{"formula": "PbSnO2", "case": "isolated sheet, under an in-plane biaxial strain of +1.6%", "xc": "DFT-PBE", "mean nearest-neighbour (NN) spacing [Å]": 2.231, "geometric thickness (center to center of the outermost atoms) [Å]": 2.405, "shortest Pb–X distance (X in the first shell) [Å]": 2.361, "distance from lead to the furthest atom in its first coordination sphere [Å]": 2.388}
{"formula": "AlGaO3", "sg": "R-3", "case": "-3% biaxial strain in the (0001) plane", "xc": "PET-OMat-S (machine-learned potential)", "elastic strain energy [meV/atom]": 26.30, "avg. in-plane stress (+ = tension) [GPa]": -15.77}
{"formula": "CoPtNi3Al3", "sg": "Pm", "xc": "DFT-PBEsol", "N(E) within ~0.2 eV of E_F [states/eV per atom]": 0.590}
{"formula": "orthorhombic InCoAu2Sn2", "sg": "Immm", "xc": "DFT-r2SCAN", "remark": "doubtful: it relaxed to a cell whose proportions differ from the given one's by over 8%", "cell volume per atom [Å³ per atom]": 20.1}
{"formula": "GeSiO4", "sg": "F-43m", "case": "on the lattice of SnSiO4", "xc": "WC", "calculated direct band gap [eV]": 1.658}
{"formula": "trigonal WMo2", "sg": "P-3m1", "xc": "LDA+SOC", "N(E) within ~0.2 eV of E_F [states/eV per atom]": 0.578, "average Fermi velocity [10⁵ m/s]": 7.262}
{"formula": "beta-Si3N4", "sg": "P6_3/m", "case": "16 GPa", "measured": "Si3N4 (P63/m) at ambient pressure: volume = 10.39 Å³/atom (200 K, diffraction)", "xc": "PET-MAD-S 1.6 (machine-learned potential)", "cell volume per atom [Å³ per atom]": 9.8}
{"formula": "ScSn3Si4", "sg": "Pm-3m", "xc": "DFT-PBEsol", "N(E) within ~0.2 eV of E_F [states/eV per atom]": 0.593}
{"formula": "orthorhombic B2NSb", "sg": "Cmm2", "xc": "optB88-vdW", "cell volume per atom [Å³ per atom]": 16.7}
{"formula": "orthorhombic CaZnAsI", "sg": "Pmm2", "case": "using the SrZnAsI cell parameters", "xc": "DFT-PBEsol", "calculated direct band gap [eV]": 1.642}
{"formula": "trigonal Te", "measured": "band gap = 0.33 eV", "xc": "WC", "calculated E_g [eV]": 0.00}
{"formula": "BaTiO3", "sg": "Amm2", "case": "+2% biaxial strain in the (010) plane", "xc": "DFT-PBE", "elastic strain energy [meV/atom]": 8.618, "avg. in-plane stress (+ = tension) [GPa]": 4.757}
{"formula": "triclinic IrCu", "sg": "P-1", "xc": "DFT-PBEsol", "cell volume per atom [Å³ per atom]": 13.6}
{"formula": "trigonal Ge5Si", "sg": "P-3m1", "case": "under biaxial strain of -2% in the (0001) plane", "xc": "DFT (LDA)", "lowest optical phonon frequency at Γ (imaginary shown as negative) [cm⁻¹]": 41.49}
{"formula": "PbSrSn2O6", "sg": "P4/mmm", "xc": "DFT-PBEsol", "calculated direct band gap [eV]": 1.829}
{"formula": "Ga2PAs", "sg": "P3m1", "xc": "DFT-PBE", "remark": "doubtful", "direction-averaged optical dielectric constant": 11.99}